When BiNaO2 (space group P63/mmc) is calculated with GGA-PBE, the volume is 19.5 Å³ per atom. In the lab, BiNaO2 (C2/c) shows a volume of 15.60 Å³/atom (diffraction).